First-principles data

Crystal & Space group & System & Method & Remark & Cell volume per atom [Å^3/atom] & observed \\
\hline
Fe$_{2}$Mo & P6$_{3}$/mmc, hexagonal & ε$_{biax}$ = +0.75% in the (11$\bar{2}$0) plane & MACE-MPA-0 (machine-learned potential) & - & 12.3 & - \\
BaCo2Ge & P63/mmc & at 3 GPa & DFT (r2SCAN) & doubtful & 20.8 & - \\
Al$_{4}$GaInSb$_{4}$As$_{2}$ & Cm & - & PET-OMAD-S (machine-learned potential) & - & 27.7 & - \\
C$_{2}$Cl$_{4}$N$_{3}$P & Cmcm, orthorhombic & pressure: 1 GPa & DFT (LDA) & - & 16.9 & - \\
Ag$_{2}$HfSe$_{3}$ & C2/m, monoclinic & pressure: 3 GPa & DFT (r2SCAN) & - & 22.3 & - \\
Li$_{2}$HgSiS$_{2}$Se$_{2}$ & Fmm2, orthorhombic & - & hybrid DFT (HSE06) & - & 22.3 & - \\
Pb3CdTe4 & R-3m & - & PET-MAD-S 1.6 (machine-learned potential) & - & 33.3 & - \\
Mg$_{6}$RhPt$_{5}$ & Cmmm, orthorhombic & ε_[010] = -3%, uniaxial & BEEF-vdW & - & 16.0 & - \\
Sc$_{3}$ZnO & Cmcm, orthorhombic & - & hybrid DFT (HSE06) & - & 16.8 & - \\
ordered AlP$_{0.2}$Sb$_{0.8}$ & I$\bar{4}$, tetragonal & pressure: 3 GPa & DFT (r2SCAN) & - & 26.2 & - \\
ordered Hf$_{0.5}$Zr$_{0.5}$Mo$_{2}$O$_{8}$ & Pm, monoclinic & ε$_{biax}$ = -0.8% in the (001) plane & PET-OMAD-S (machine-learned potential) & - & 17.7 & - \\
CoPt$_{3}$GeSi$_{3}$ & Pm, monoclinic & - & PET-OMat-S (machine-learned potential) & - & 14.8 & - \\
C$_{22}$H$_{12}$S$_{4}$ & P$\bar{1}$, triclinic & pressure: 1 GPa & PET-MAD-S 1.6+D3(BJ) (machine-learned potential) & - & 10.1 & C22H12S4 (P-1) at ambient pressure: volume 10.92 Å³/atom (93 K, diffraction) \\
TiPdGe & P$\bar{6}$2m, hexagonal & ε_[0001] = +0.8%, uniaxial & vdW-DF3-opt2 & - & 15.5 & unstrained TiPdGe (P-62m): volume 15.52 Å³/atom (293 K, diffraction) \\
Ta2Nb2CN3 & Cm & -2% uniaxial strain along [100] & SevenNet-l3i5 (machine-learned potential) & - & 10.9 & - \\
C$_{2}$H$_{8}$ZnN$_{2}$O$_{4}$Te$_{2}$ & P2$_{1}$/c, monoclinic & pressure: 8 GPa & rVV10 & - & 10.7 & - \\
HgZn3SSe3 & Cm & - & DFT (r2SCAN) & - & 23.4 & - \\
TaRuCo$_{2}$ & I4/mmm, tetragonal & - & SevenNet-0 (machine-learned potential) & - & 12.9 & - \\
Ni$_{2}$Ge & P6$_{3}$/mmc, hexagonal & - & DFT (PBEsol) & - & 11.4 & - \\
SrCu$_{2}$O$_{2}$ & I4$_{1}$/amd, tetragonal & ε$_{biax}$ = -2% in the (100) plane & MACE-MPA-0 (machine-learned potential) & - & 14.8 & - \\
ordered SnS$_{0.75}$Te$_{0.25}$ & C2/m, monoclinic & - & PET-OMat-S (machine-learned potential) & - & 26.8 & - \\
BaZrPbO$_{5}$ & C2/c, monoclinic & ε$_{biax}$ = -1% in the (100) plane & hybrid DFT (HSE06) & - & 16.5 & - \\
ordered In$_{0.2}$Al$_{0.8}$P$_{0.2}$Sb$_{0.8}$ & I$\bar{4}$, tetragonal & - & DFT (r2SCAN) & - & 28.3 & - \\
Bi$_{2}$AlBa$_{7}$O$_{2}$ & I4/mmm & - & MACE-MPA-0 (machine-learned potential) & - & 36.0 & - \\